## orthorhombic PtSiS (No. 29), temperature: 300
r²SCAN+rVV10 results
lattice thermal conductivity κ_L in the c direction at 300 K from the phonon BTE with the r2SCAN functional: 44.31 W/mK

## trigonal MgGeTeO6 (No. 149), temperature: 300
r2SCAN results
lattice thermal conductivity κ_L in the c direction at 300 K from the phonon BTE with the r2SCAN functional: 7.06 W/mK

## rhombohedral K7Pd6Se12I (No. 160), temperature: 300
r2SCAN results
lattice thermal conductivity κ_L in the c direction at 300 K from the phonon BTE with the r2SCAN functional: 0.56 W/mK

## rhombohedral Li6LaAs3 (No. 166), temperature: 300
r2SCAN results
lattice thermal conductivity κ_L in the c direction at 300 K from the phonon BTE with the r2SCAN functional: 1.84 W/mK

## Lu2Be2CoAlO8 (P21/c), temperature: 300
r2SCAN results
lattice thermal conductivity κ_L in the c direction at 300 K from the phonon BTE with the r2SCAN functional: 10.04 W/mK

## rhombohedral CaGaAl3ON4 (No. 160), temperature: 300
r2SCAN results
lattice thermal conductivity κ_L in the c direction at 300 K from the phonon BTE with the r2SCAN functional: 25.14 W/mK

## tetragonal CdSbP (No. 91), temperature: 300
r2SCAN results
lattice thermal conductivity κ_L in the c direction at 300 K from the phonon BTE with the r2SCAN functional: 3.30 W/mK

## orthorhombic Rb2HgGe (No. 63), temperature: 300
r2SCAN results
lattice thermal conductivity κ_L in the c direction at 300 K from the phonon BTE with the r2SCAN functional: 0.61 W/mK

## thortveitite-type Lu2Si2O7, temperature: 300
r2SCAN results
lattice thermal conductivity κ_L in the c direction at 300 K from the phonon BTE with the r2SCAN functional: 9.20 W/mK
measured: thermal conductivity 8.7 W/(m K) (polycrystal, 295 K, steady-state thermoreflectance)

## monoclinic CuGaTeS (No. 9), temperature: 300
r2SCAN results
lattice thermal conductivity κ_L in the c direction at 300 K from the phonon BTE with the r2SCAN functional: 8.90 W/mK

## trigonal ZnGaON (No. 156), temperature: 300, grain: 20
r2SCAN results
lattice thermal conductivity κ_L in the c direction at 300 K from the phonon BTE with the r2SCAN functional: 61.97 W/mK

## monoclinic AlHF2 (No. 15), temperature: 300
r2SCAN results
lattice thermal conductivity κ_L in the c direction at 300 K from the phonon BTE with the r2SCAN functional: 24.21 W/mK

## tetragonal InHfTaO6 (No. 102), temperature: 300
r2SCAN results
lattice thermal conductivity κ_L in the c direction at 300 K from the phonon BTE with the r2SCAN functional: 12.79 W/mK

## Al6WO12 (R-3), temperature: 300
r2SCAN results
lattice thermal conductivity κ_L in the c direction at 300 K from the phonon BTE with the r2SCAN functional: 14.40 W/mK

## trigonal K2NiF6 (No. 164), temperature: 300
r2SCAN results
lattice thermal conductivity κ_L in the c direction at 300 K from the phonon BTE with the r2SCAN functional: 0.77 W/mK

## orthorhombic Os2GeSi2 (No. 60), temperature: 300
r2SCAN results
lattice thermal conductivity κ_L in the c direction at 300 K from the phonon BTE with the r2SCAN functional: 6.30 W/mK

## rhombohedral In2Ga3O6N (No. 160), temperature: 300
r2SCAN results
lattice thermal conductivity κ_L in the c direction at 300 K from the phonon BTE with the r2SCAN functional: 14.58 W/mK

## orthorhombic Rb3InAs2 (No. 72), temperature: 300
r²SCAN+rVV10 results
lattice thermal conductivity κ_L in the c direction at 300 K from the phonon BTE with the r2SCAN functional: 0.87 W/mK

## Pb3Ge10Te10S3 (R3), temperature: 300
r²SCAN+rVV10 results
lattice thermal conductivity κ_L in the c direction at 300 K from the phonon BTE with the r2SCAN functional: 0.59 W/mK

## Sb2Te3 (P-3m1), temperature: 300
r²SCAN+rVV10 results
lattice thermal conductivity κ_L in the c direction at 300 K from the phonon BTE with the r2SCAN functional: 0.55 W/mK
measured: Sb2Te3 (R-3m): thermal conductivity 1 W/(m K) (along c, bulk, approximate)

## rhombohedral BeAl3As3Te (No. 160), temperature: 300
r2SCAN results
lattice thermal conductivity κ_L in the c direction at 300 K from the phonon BTE with the r2SCAN functional: 40.17 W/mK

## NaCaTi2W2Co4GeAs5 (Pm), temperature: 300
r2SCAN results
lattice thermal conductivity κ_L in the c direction at 300 K from the phonon BTE with the r2SCAN functional: 2.38 W/mK

## Al2SiO4F2 (P42/mnm), temperature: 300, grain: 20
r2SCAN results
lattice thermal conductivity κ_L in the c direction at 300 K from the phonon BTE with the r2SCAN functional: 22.98 W/mK
measured: Al2SiO4F2 (topaz, Pnma): thermal conductivity 17.7 W/(m K) (along c)

## stannite CuZn2GaSe4 (No. 121), temperature: 300
r²SCAN+rVV10 results
lattice thermal conductivity κ_L in the c direction at 300 K from the phonon BTE with the r2SCAN functional: 10.41 W/mK

## hexagonal ZnBe3Se4 (No. 186), temperature: 300
r2SCAN results
lattice thermal conductivity κ_L in the c direction at 300 K from the phonon BTE with the r2SCAN functional: 24.31 W/mK

## tetragonal Cu2ZnGeSe4 (No. 82), temperature: 300
r2SCAN results
lattice thermal conductivity κ_L in the c direction at 300 K from the phonon BTE with the r2SCAN functional: 6.44 W/mK
measured: Cu2ZnGeSe4 (phase not stated): thermal conductivity 3.21 W/(m K) (300 K)

## orthorhombic PdAu2Si2Se6 (No. 55), temperature: 300
r²SCAN+rVV10 results
lattice thermal conductivity κ_L in the c direction at 300 K from the phonon BTE with the r2SCAN functional: 3.55 W/mK

## tetragonal Hf2(BO4)(PO4) (No. 119), temperature: 300, grain: 20
r2SCAN results
lattice thermal conductivity κ_L in the c direction at 300 K from the phonon BTE with the r2SCAN functional: 20.95 W/mK

## thortveitite (Sc2Si2O7), temperature: 300
r2SCAN results
lattice thermal conductivity κ_L in the c direction at 300 K from the phonon BTE with the r2SCAN functional: 10.88 W/mK
ratio of lattice thermal conductivity to coefficient of linear thermal expansion at 300 K (r2SCAN): 3.85 MW/m
measured: thermal conductivity 9.3 W/(m K) (polycrystal, 295 K, steady-state thermoreflectance)

## tetragonal MgCd2As2 (No. 137), temperature: 300
r²SCAN+rVV10 results
lattice thermal conductivity κ_L in the c direction at 300 K from the phonon BTE with the r2SCAN functional: 1.11 W/mK

## tetragonal CuZn2GaTe4 (No. 82), temperature: 300
r2SCAN results
lattice thermal conductivity κ_L in the c direction at 300 K from the phonon BTE with the r2SCAN functional: 11.15 W/mK

## rhombohedral AlC2N (No. 160), temperature: 300, grain: 20
r2SCAN results
lattice thermal conductivity κ_L in the c direction at 300 K from the phonon BTE with the r2SCAN functional: 108.15 W/mK